DFT results

* LuPdP in Amm2: HSE06 hybrid DFT volume per atom 18.1 Å³/atom
* LiSr4B3N6 in Im-3m, at the lattice parameters of LiCa4B3N6: SOGGA11-X calculated band gap 5.57 eV
* Sr2ZnAsBi in P21/m: M06-SX calculated Eg (direct) 0.671 eV
* D03 Fe3Ge, uniaxial strain ε = -1.2% along [111]: HSE06 hybrid DFT magnetic moment per atom 2.11 μB per atom; vs measured: unstrained Fe3Ge (Fm-3m): saturation moment per atom = 1.323 μB (saturation magnetisation)
* BeZn2HgTe4 in P-42m: r2SCAN+SOC calculated Eg (direct) 1.046 eV
* SrMg2Sn2 in I4/mmm: r2SCAN meta-GGA ρab (phonon-limited, 300 K) 46.38 uOhm cm, c-axis resistivity due to electron-phonon scattering at room temperature 53.03 uOhm cm, dimensionless electron–phonon coupling λel-ph 0.310, electron mean free path λ (300 K) 9.233 nm
* Mo2Si in I4/mcm: DFT (PBEsol) (remark: without LO-TO splitting) ω_max(Γ) 483 1/cm
* ilmenite-type ZnSnO3 in R-3, -1.5% biaxial strain in the (0001) plane: rigid-ion Morse (force field) strain-induced change in total energy 5.677 meV/atom, half-trace of the in-plane stress tensor (compression negative) -5.505 GPa
* Hf3Se2 in I4/mmm, uniaxial strain ε = +1.5% along [110]: DFT-LDA volume per atom 20.1 Å³/atom
* Sn5SSe2Te2 in R3m: DFT (PBEsol) E_form -0.38 eV/atom
* ordered LiSn0.5Ge0.5Se1.5S0.5 in Cm, biaxial ε∥ = -0.8%, (100) plane: SevenNet-0 (machine-learned potential) volume per atom 24.5 Å³/atom
* AgTeF6 in Fm-3m, biaxial ε∥ = +2.4%, (111) plane: r2SCAN+rVV10 calculated band gap 0.00 eV
* Sc3S2 in R-3m, [11-20]–[0001] shear strain: +4.5%: HSE06 hybrid DFT calculated band gap 0.00 eV
* MgTiAuZn in F-43m: HSE06 hybrid DFT volume per atom 16.6 Å³/atom
* Ba3Au2Cd2As4 in P-3m1: PBEsol+D3(BJ) calculated band gap 0.00 eV
* MgB2SeS3 in Cm, +2.25% biaxial strain in the (100) plane: HSE06 hybrid DFT volume per atom 19.0 Å³/atom
* 2H-WSe2 in P63/mmc, -0.5% uniaxial strain along [11-20]: GFN1-xTB (tight binding) strain-induced change in total energy 0.263 meV/atom, uniaxial stress (+ tensile, − compressive) -0.909 GPa
* AlGe3C3N in Pm: HSE06 hybrid DFT E_form 0.01 eV/atom
* MgMoRh2 in P4/mmm: BLYP volume per atom 15.6 Å³/atom
* AgIn2Sb in Cm: HSE06 hybrid DFT (remark: doubtful: it includes the strain energy of another functional's geometry) E_form 0.08 eV/atom
* wurtzite magnesium selenide in P63mc, uniaxial strain ∥ [1-100]: +2.25%, transverse dimensions constant: ωB97X calculated band gap 7.85 eV; vs measured: unstrained MgSe (zinc blende, F-43m): band gap = 4.05 eV (300 K)
* BaLuAgSe3 in Cmcm: DFT (PBEsol) polycrystalline transverse sound velocity 1.944 km s⁻¹, θD from elastic constants 219.4 K
* zinc molybdate in P2/c, uniaxial strain ε = +3% along [001]: HSE06 hybrid DFT volume per atom 11.1 Å³/atom; vs measured: unstrained ZnMoO4 (P-1): volume = 14.27 Å³/atom (diffraction)
* Ag2HgGeS2Te2 in Fmm2: SOGGA E_form -0.09 eV/atom
* MgZrGa2 in P4/mmm: HSE06 hybrid DFT calculated band gap 0.00 eV
* Cs3KAuI2Cl in Pm, at the lattice parameters of Cs3RbAuI2Cl: DD-r2SCANH calculated Eg (direct) 5.456 eV
* KGeAs in P3m1: PBEsol+D3 elastic constant C33 51.71 GPa, elastic constant C44 20.70 GPa, Hill-averaged Poisson ratio 0.255, vL (polycrystal) 4.027 km s⁻¹, polycrystalline transverse sound velocity 2.311 km s⁻¹, θD from elastic constants 257.6 K
* ordered AgBr1.5Cl0.5 in Pm: r2SCAN+D3(BJ) volume per atom 26.6 Å³/atom
* ScHf3Ti2 in Amm2: r2SCAN meta-GGA volume per atom 20.9 Å³/atom
* VSSe in P63mc: r2SCAN+D3(BJ) D_calc 4.712 g/cm3, average distance from each atom to its closest neighbor 2.395 angstrom, cell parameter a 3.321 angstrom, c-axis lattice parameter 11.95 angstrom, average V-site bond length (6 nearest neighbors) 2.421 angstrom
* NbWAsP in Imm2: TM E_form -0.59 eV/atom
* In2GaSb3 in I-4m2: HSE06 hybrid DFT (remark: doubtful: the gap is so narrow that the bands may be inverted) average electron effective mass 0.02 mₑ